Calculations on half-Heusler GePtTi (uniaxially strained by +1% along [001]) with PBEsol (remark: without LO-TO splitting) yield a maximum zone-center phonon frequency (no LO-TO splitting) of 248 1/cm.
Calculations on As$_{5}$Ga$_{5}$InP (#156) with r2SCAN yield a minimum optical phonon frequency ω$_{min}$ at the Γ point (imaginary modes negative) of 35.90 1/cm, a direction-averaged lattice contribution to the thermal conductivity at 300 K of 19.61 W/mK, a phonon thermal conductivity κ$_{ph}$ in the plane normal to c at 300 K of 23.05 W/mK and an average lattice thermal conductivity of the isotopically pure crystal at 300 K of 19.91 W/mK.
With PBEsol, we obtain for AlB2-type B$_{2}$V a phonon-limited basal-plane resistivity at 300 K of 8.199 μΩ cm, a c-axis ρ$_{e}$-ph at 300 K of 6.154 μΩ cm, a dimensionless electron–phonon coupling λ$_{el}$-ph of 0.298 and an electronic MFP λ$_{e}$ (T = 300 K) of 10.11 nm. Experimentally, B2V (P6/mmm) has a resistivity of 13 μΩ cm (295 K, handbook value) and a resistivity of 23 μΩ cm (298 K).
With PET-OMat-S (machine-learned potential), we obtain for CdSc$_{2}$ (#63) a formation energy per atom of -0.21 eV/atom.